Mo6NiGa (Pm-3) by SevenNet-0 (machine-learned potential) → isotropic shear modulus μ (Hill approximation) 93.41 GPa, Hill Young's modulus EH 249.4 GPa, C11 455.2 GPa, C12 150.6 GPa, C44 66.60 GPa, Poisson's ratio νH in the Hill approximation 0.335
cubic TlHgF₃ (Pm3̄m) by PBEsol (remark: doubtful: two programs disagree under PBEsol) → E_form -1.5 eV/atom
Ba4Mg3Zn (P4/mmm) by PET-OMAD-S (machine-learned potential) → incompressibility 18 GPa
monoclinic Ga₃Al₃Sb₂PAs₃ (Cm), under uniaxial strain of +1.5% in the [100] direction by PET-MAD-S 1.6+D3(BJ) (machine-learned potential) → average volume per atom 24 Å³ per atom
tetragonal CrAu₅As (P4/mmm) by r2SCAN (remark: not the ground state) → net spin moment 0.6 μB per atom
tetragonal Pb₄CdTe₅ (I4/mmm) by r2SCAN → calculated Eg^dir 1.112 eV
hexagonal CsTaF₃ (P6₃/mmc) by r2SCAN → average volume per atom 19 Å³ per atom
SrCa2As2 (P-3m1) by r²SCAN+D3(BJ) → calculated energy band gap 1.9 eV
Rb3ReO4 (Imm2), +2.4% uniaxial strain along [001], other dimensions held by PBEsol → strong-absorption onset (α = 10 μm⁻¹) 2.725 eV, R(589 nm) 12.02 %, refractive index at 589 nm 2.021, optical constant k at λ = 589 nm 0.248, refractive index at 193 nm 1.431, optical constant k at λ = 193 nm 0.679
tetragonal CsBe₄As₃ (P4/mmm) by SevenNet-0 (machine-learned potential) → lowest q = 0 optical phonon frequency ν_opt (minus sign if imaginary) 49.91 1/cm
monoclinic ordered LaZn₀.₂₅Cd₀.₅Hg₀.₂₅Si (C2), at 1.5 GPa by r2SCAN → lattice constant a 6.159 Å, lattice parameter b 15.18 Å, lattice parameter c 6.156 Å, theoretical density 6.687 g/cm3, mean nearest-neighbour distance 2.742 Å, shortest center-to-vertex distance in the Si coordination polyhedron 2.390 Å
C2H5Cl (P21/c), at 1 GPa by HSE06+D3(BJ) → calculated Eg^dir 7.322 eV
tetragonal UCu₂Si₂ (P4/nmm) by PBEsol+SOC → net spin moment 0.4 μB per atom [lab value: UCu2Si2 (I4/mmm): saturation moment per atom 0.31 μB (single crystal, 4.2 K, magnetisation)]
rhombohedral In₇NAs₆ (R3m) by PET-OMat-S (machine-learned potential) → average volume per atom 28 Å³ per atom
CoSnO3 (R-3) by LDA+SOC → electronic density of states near the Fermi level (within about 0.2 eV) 0.864 states/eV per atom, highest spin moment of any atom 2.545 μB, magnitude of the largest atomic orbital magnetic moment 0.227 μB
monoclinic Zn₂MoO₅ (C2) by PBEsol → direction-averaged hole mass mh (harmonic mean) 1.665 m₀